{"formula": "ReS₄Sn", "sg": "P6̄m2, hexagonal", "xc": "PBE+D3(BJ)", "formation energy from the elements [eV atom⁻¹]": -0.26}
{"formula": "perovskite KO₃Ta", "case": "relaxed from P4/mbm", "xc": "MACE-MPA-0 (machine-learned potential)", "formation energy from the elements [eV atom⁻¹]": -2.82, "lab value": "formation enthalpy = -1408 kJ/mol (perovskite, powder, calorimetry)"}
{"formula": "N₅Sc₃Y₂", "sg": "I4/mmm, tetragonal", "xc": "MACE-MPA-0 (machine-learned potential)", "formation energy from the elements [eV atom⁻¹]": -1.81}
{"formula": "Pb₃PtS₈", "sg": "R3̄m, rhombohedral", "xc": "PET-MAD-S 1.6 (machine-learned potential)", "formation energy from the elements [eV atom⁻¹]": -0.22}
{"formula": "S₂SnZn", "sg": "R3̄m, rhombohedral", "xc": "WC", "formation energy from the elements [eV atom⁻¹]": -0.62}
{"formula": "Ge₂NbSb", "sg": "R3m, rhombohedral", "xc": "DFT (PBEsol)", "formation energy from the elements [eV atom⁻¹]": 0.06}
{"formula": "AlN₃ScY", "sg": "P3m1, trigonal", "xc": "SevenNet-0+D3(BJ) (machine-learned potential)", "formation energy from the elements [eV atom⁻¹]": -1.65}
{"formula": "Au₂Cu₂InSb", "sg": "I4mm, tetragonal", "xc": "DFT (PBE)", "formation energy from the elements [eV atom⁻¹]": -0.04}
{"formula": "Al₄CuPd", "sg": "P4/mmm, tetragonal", "xc": "DFT (LDA)", "remark": "doubtful: it includes the strain energy of another functional's geometry", "formation energy from the elements [eV atom⁻¹]": -0.27}
{"formula": "Cd₂Pb₂SSe₃", "sg": "Pm, monoclinic", "xc": "DFT (PBE)", "formation energy from the elements [eV atom⁻¹]": -0.51}
{"formula": "NbSe₂TaTe₂", "sg": "P6̄m2, hexagonal", "xc": "DFT (PBEsol)", "remark": "doubtful: it includes the strain energy of another functional's geometry", "formation energy from the elements [eV atom⁻¹]": -0.63}
{"formula": "Bi₂O₆PbZr", "sg": "Pmm2, orthorhombic", "xc": "DFT (r2SCAN)", "formation energy from the elements [eV atom⁻¹]": -1.77}
{"formula": "BaHfO₆SrTi", "sg": "P4/nmm, tetragonal", "xc": "DFT (PBE)", "formation energy from the elements [eV atom⁻¹]": -3.23}
{"formula": "Si₄TaTi₃", "sg": "Pmmm, orthorhombic", "xc": "PET-MAD-S 1.6 (machine-learned potential)", "formation energy from the elements [eV atom⁻¹]": -0.45}
{"formula": "Ta2NbPAs2", "sg": "Pm", "xc": "SevenNet-l3i5 (machine-learned potential)", "formation energy from the elements [eV atom⁻¹]": -0.35}
{"formula": "HfPtSe₆Sn", "sg": "P3m1, trigonal", "xc": "SevenNet-0+D3(BJ) (machine-learned potential)", "formation energy from the elements [eV atom⁻¹]": -0.72}